| crystal | symmetry | case | method | result | measured |
|---|---|---|---|---|---|
| tetragonal Ag$_2$BBaSe$_4$ | I$\bar{4}$2m | B-site Al, 1 out of 4 | r2SCAN+SOC | DOS near E$_F$ (about ±0.4 eV) 0.339 states/eV per atom | - |
| tetragonal Al$_5$Ni$_3$Pt$_2$ | P4/mmm | - | HSE06 hybrid DFT | calculated energy band gap 0.0 eV | - |
| rhombohedral Al$_8$Hf$_3$Ti | R3m | Ti-site Nb, 1 out of 4 | HISS | DOS near E$_F$ (about ±0.4 eV) 0.286 states/eV per atom | - |
| AlInPt$_4$Y$_2$ | - | (10$\bar{1}$0) surface slab, approximately 8 Å thick, with Co on the outermost Pt sites | r2SCAN meta-GGA | DOS near E$_F$ (about ±0.2 eV) 0.470 states/eV per atom; spin polarization around the Fermi energy 13.87 %; maximum local spin moment 1.673 μB | - |
| tetragonal F$_6$RaSr$_2$ (100) surface | I4/mmm | 4.2 Å thick | r2SCAN+rVV10 | calculated energy band gap 6.3 eV | - |
| orthorhombic CaF$_2$ | Pnma | - | r2SCAN meta-GGA | length of lattice vector a 5.927 Å; b lattice parameter 3.563 Å; lattice parameter c 6.972 Å | a = 6.018, b = 3.614, c = 7.023 Å (single crystal, single-crystal X-ray diffraction, on the paper's own axes) |
| rhombohedral C$_7$Hf$_3$Ti$_4$ | R$\bar{3}$m | - | GGA-PBEsol | DOS near E$_F$ (about ±0.4 eV) 0.167 states/eV per atom; Hill shear modulus 181.9 GPa; VRH-averaged elastic modulus E 440.9 GPa; stiffness matrix element C11 491.5 GPa; stiffness matrix element C12 130.2 GPa; stiffness matrix element C13 144.2 GPa | - |
| LaAuS2 | C2/m | (010) surface, 4.6 Å film | r2SCAN+D3(BJ) | E$_{vac}$ − E$_{VBM}$ 5.7 eV | - |